Computed values

| Compound | Symmetry | Case | observed | Functional | Remark | Result |
|---|---|---|---|---|---|---|
| orthorhombic HfZrTi2O8 (hafnium zirconium titanium oxide) | Pmmm, No. 47 | +2% biaxial strain in the (001) plane | - | PBE | - | hole effective mass mh* harmonically averaged over directions 2.363 m_e; strain energy Es 15.03 meV/atom; average in-plane stress (tensile positive) 9.733 GPa |
| orthorhombic HfGeSi2O8 | Pmmm, No. 47 | - | - | r2SCAN | - | hole effective mass mh* harmonically averaged over directions 1.692 m_e |
| orthorhombic SnSe (tin selenide) | Cmcm, No. 63 | -1.5% uniaxial strain along [100], other dimensions held | unstrained SnSe (orthorhombic Pnma (layered, black-phosphorus-like)): hole mass 0.2 m_e (Shubnikov-de Haas oscillations) | r2SCAN | doubtful: the k-points may have missed a band edge, or a crossing of bands | hole effective mass mh* harmonically averaged over directions 0.146 m_e |
| orthorhombic ScBN2 | Pmm2, No. 25 | - | - | rev-vdW-DF2 | - | hole effective mass mh* harmonically averaged over directions 1.263 m_e |
| orthorhombic MgCdHg2Te4 (magnesium cadmium mercury telluride) | Pmm2, No. 25 | - | - | PBE | doubtful: the gap is so narrow that the bands may be inverted | hole effective mass mh* harmonically averaged over directions 0.082 m_e |
| zircon LuVO4 | - | - | - | r2SCAN | - | hole effective mass mh* harmonically averaged over directions 6.675 m_e |
| trigonal SnPtS4 (tin platinum sulfide) | P3m1, No. 156 | +1.6% biaxial strain in the (0001) plane, other dimensions held | - | LDA | doubtful | hole effective mass mh* harmonically averaged over directions 1.084 m_e |
| zinc-blende AlP | - | +1.6% biaxial strain in the (110) plane | - | GLLB-SC | - | hole effective mass mh* harmonically averaged over directions 0.389 m_e |
| trigonal ordered Ge0.2Si0.8C | P3m1, No. 156 | - | - | PBEsol | - | hole effective mass mh* harmonically averaged over directions 0.565 m_e |
| ordered GeTe0.5Se0.5 | - | two-dimensional crystal, +1% uniaxial strain along a shortest lattice vector | - | RPBE | - | hole effective mass mh* harmonically averaged over directions 0.215 m_e |
| rhombohedral KLiTa2O6 (potassium lithium tantalum oxide) | R32, No. 155 | - | - | AM05 | - | hole effective mass mh* harmonically averaged over directions 2.156 m_e |
| trigonal In5ScN6 (indium scandium nitride) | P31m, No. 157 | - | - | r2SCAN | - | hole effective mass mh* harmonically averaged over directions 0.423 m_e |
| MgPbGe2N4 | Cm | - | - | PBE | doubtful | hole effective mass mh* harmonically averaged over directions 1.073 m_e |
| rhombohedral Mg2TiSiO6 | R3, No. 146 | - | - | PBEsol | - | hole effective mass mh* harmonically averaged over directions 1.645 m_e |
| gamma-WO3 | - | -1.6% uniaxial strain along [001] | - | revTPSS | doubtful: the cells may differ in a second way, such as a distortion that only some of them made, so their differences needn't come from the stated change | hole effective mass mh* harmonically averaged over directions 1.728 m_e |
| tetragonal Sr2HfPbO6 (strontium hafnium lead oxide) | I4/m, No. 87 | - | - | PBEsol | doubtful | hole effective mass mh* harmonically averaged over directions 1.490 m_e |